DFT results

Formula & Space group & System & Functional & Remark & net magnetization [μ_B/atom] & experimental value \\
\hline
TaVC$_{2}$ & Pmm2 & - & r2SCAN & - & 0.39 & - \\
MnFeGe4 & - & (100) film, about 9 Å thick, with Pb for the outermost Ge & PBE & - & 0.62 & - \\
(001)-oriented FeCo$_{4}$ surface & Immm & 18.9 Å film & vdW-DF-cx & - & 1.82 & - \\
(010)-oriented Na$_{2}$MnCl$_{4}$ surface & Pbam & 17.6 Å film & revPBE & - & 0.71 & - \\
(100)-oriented ZrCoNiSi$_{2}$ surface & I-4m2 & 5.6 Å film & PBEsol & - & 0.06 & - \\
FeCo2NiB2 & Fmm2 & (110) surface, 5.4 Å film & BLYP & - & 0.77 & - \\
(110)-oriented CoPt$_{2}$Ni surface & Pmmm & 4.3 Å film & BLYP & - & 0.86 & - \\
Fe3Pd & Cmmm & (010) surface, 8.4 Å film & WC & - & 2.17 & - \\
NiFe & - & (110)-oriented slab, about 9 Å thick ({100} on the underlying cubic axes), with Ru for the outermost Fe & PBEsol & - & 1.32 & - \\
(101)-oriented SrFe$_{2}$As$_{2}$ surface & I4/mmm & 11.3 Å film & PBE & doubtful & 0.38 & - \\
Mn2FeCoNi12 & I4/mmm & - & LDA (VWN) & - & 1.10 & - \\
(100)-oriented O'3-NaNiO$_{2}$ surface & - & 5.0 Å film & optB88-vdW & - & 0.25 & - \\
Mn$_{2}$CuAuIn$_{8}$ & P422 & - & PBE & not the ground state & 0.53 & - \\
(001)-oriented FeB surface & Cmcm & 7.4 Å film & LDA & - & 0.65 & - \\
(110)-oriented CrFeNiCu surface & P4mm & 5.2 Å film & PBE & doubtful & 1.20 & - \\
CoCu$_{2}$ & I4/mmm & - & r2SCAN & - & 0.57 & - \\
O1-CoO$_{2}$ & P-3m1 & free-standing 2D crystal, 1 layer & HSE06 & - & 0.33 & - \\
(100)-oriented CoFe surface & Cmmm & 9.7 Å film & PBE & doubtful & 2.22 & - \\
(001)-oriented PdNi$_{5}$ surface & P2/m & 18.3 Å film & vdW-DF-cx & - & 0.62 & - \\
CrCl3 & C2/m & - & HSE03 & - & 0.75 & CrCl3 (rhombohedral low-temperature phase, R-3): saturation moment per atom 0.75 μB (in a saturating field, 2 K, magnetization) \\
(010)-oriented TiNbO$_{4}$ surface & Pnc2 & 7.0 Å film & PBEsol & - & 0.00 & - \\
rutile MnF2 & P42/mnm & (001) surface, 5.0 Å film & PBEsol+U & not the ground state & 1.67 & - \\
Fe2Co3 & I4/mmm & (001) surface, 7.1 Å film & PBE & - & 2.09 & - \\
V$_{4}$Co$_{2}$Ni$_{2}$SiGe$_{3}$ & Fmm2 & - & r2SCAN & - & 0.17 & - \\
SrMnO$_{3}$ & P6$_{3}$/mmc & - & PBEsol & not the ground state & 0.60 & - \\
IrRu$_{2}$Fe$_{6}$Ni$_{3}$ & Cmmm & - & PBEsol & - & 1.33 & - \\
(110)-oriented Al$_{2}$MnCu surface & P4/mmm & 4.0 Å film & PBEsol & - & 0.78 & - \\
TiVO$_{4}$ & Pmc2$_{1}$ & - & HSE06 & - & 0.17 & - \\
CdCoO$_{2}$ & R-3m & - & r2SCAN & - & 0.75 & - \\
WMn & Cmm2 & (010) surface, 8.5 Å film & r2SCAN & - & 0.99 & - \\
Ti$_{2}$CrN$_{3}$ & Immm & - & PBEsol & - & 0.31 & - \\
LuTiB$_{2}$O$_{6}$ & R-3 & - & PBE & - & 0.10 & - \\